Simulation summary

formula; symmetry; case; functional; remark; result; measured
Cs2AuTlI6; P4/mmm; -; GGA-PBEsol; -; volume 40.8 Å^3/atom; -
GeSi2O6; C2; (001)-plane biaxial strain: +2.4%, cell clamped out of plane; rigid-ion Morse (force field); -; "ΔE vs. the undeformed cell 3.547 meV atom⁻¹; mean biaxial stress (tension positive) 1.638 GPa"; -
TiW; Cmmm; under biaxial strain of -1% in the (001) plane; EAM (force field); without LO-TO splitting; maximum zone-center phonon frequency (no LO-TO splitting) 286 cm^-1; -
In2Ga5As2Sb5; Cm; -; PET-OMat-S (machine-learned potential); -; volume 29.8 Å^3/atom; -
ZrTiO4; Cmmm; under biaxial strain of +1.6% in the (100) plane; GGA-PBE; -; theoretical lowest direct band-gap energy E_dir 2.239 eV; unstrained ZrTiO4 (alloy, Pbcn): band gap = 3.65 eV (diffuse reflectance at room temperature)
Cs2PNO6; Pm; -; r²SCAN; doubtful: it includes the strain energy of another functional's geometry; E_form -1.64 eV per atom; -
baddeleyite TiO2; -; -; PW91+U; -; theoretical band gap 2.69 eV; TiO2 (anatase, I41/amd): band gap = 3.2 eV
LaHg2; P6/mmm; -; WC; -; volume 25.3 Å^3/atom; volume = 25.83 Å³/atom (diffraction)
Ni2PAs; P-6m2; +1% biaxial strain in the (0001) plane; LDA; -; volume 12.8 Å^3/atom; -
CoZnO2; P3m1; -; rigid-ion Morse (force field); "not the ground state; without LO-TO splitting"; maximum zone-center phonon frequency (no LO-TO splitting) 634 cm^-1; -
Ta4Co7Ge6; Im-3m; -; GGA-PBE; -; "density of states within about 0.4 eV of the Fermi energy 0.785 states/eV per atom; electron spin polarization in an energy window around EF 16.77 %; Hill-averaged shear modulus GH 87.47 GPa; polycrystalline Young's modulus (Hill) 229.2 GPa; C11 300.2 GPa; C12 151.4 GPa"; -
Ge7Si3; R3m; +1.6% biaxial strain in the (10-10) plane; Tersoff (force field); -; "ΔE vs. the undeformed cell 6.158 meV atom⁻¹; mean biaxial stress (tension positive) 2.755 GPa"; -
SnNb3C2Ge2; P3m1; -; PET-OMAD-S (machine-learned potential); -; E_form 0.41 eV per atom; -
BaSrZrNbO6; P4mm; under biaxial strain of -2.4% in the (100) plane; PET-OMAD-S (machine-learned potential); -; "ΔE vs. the undeformed cell 20.24 meV atom⁻¹; mean biaxial stress (tension positive) -10.26 GPa"; -
Li3SbNi2O6; C2/c; under biaxial strain of -0.75% in the (100) plane; PET-OMat-S (machine-learned potential); -; volume 9.7 Å^3/atom; unstrained Li3SbNi2O6 (C2/m): volume = 9.40 Å³/atom (298 K, diffraction)
VTaO4; I-4m2; under biaxial strain of -3% in the (110) plane; GGA-PBEsol; -; magnetic moment per atom 0.32 μ_B/atom; -
Y6AlGaC2; Fm-3m; -; GGA-PBEsol; -; "longitudinal wave velocity of the polycrystalline aggregate 5.952 km s⁻¹; speed of sound (shear waves, polycrystal) 3.699 km s⁻¹; elastic Debye temperature θD 430.5 K"; -
L12 Ni3Si; -; under biaxial strain of +2.4% in the (111) plane; GGA-PBEsol; without LO-TO splitting; maximum zone-center phonon frequency (no LO-TO splitting) 321 cm^-1; -
Ti2HgN2; P4mm; -; GGA-PBEsol; -; E_form -0.95 eV per atom; -
MgSnO2; Imma; -; GGA-PBE; -; average electron effective mass 0.30 mₑ; -
1T-TiSe2; -; -; LDA; without LO-TO splitting; maximum zone-center phonon frequency (no LO-TO splitting) 307 cm^-1; -
Ti2V2WMo; C2/m; -; GGA-PBE; -; volume 16.0 Å^3/atom; -
HfNb3O8; Immm; under biaxial strain of -2% in the (001) plane; GGA-PBE; -; "a-axis length 5.999 Å; cell parameter along the b axis 6.727 Å; unit-cell edge length c 7.035 Å; density 6.846 g/cm³; average nearest-neighbor distance ⟨dNN⟩ 2.019 Å; d_min(O–first shell) 1.988 Å"; -
Pt2Ni2GeSi3; Pm; under biaxial strain of +1.6% in the (001) plane; GGA-PBEsol; -; "a-axis length 5.470 Å; cell parameter along the b axis 3.530 Å; unit-cell edge length c 5.754 Å; density 9.931 g/cm³; average nearest-neighbor distance ⟨dNN⟩ 2.331 Å; d_min(Ge–first shell) 2.346 Å"; -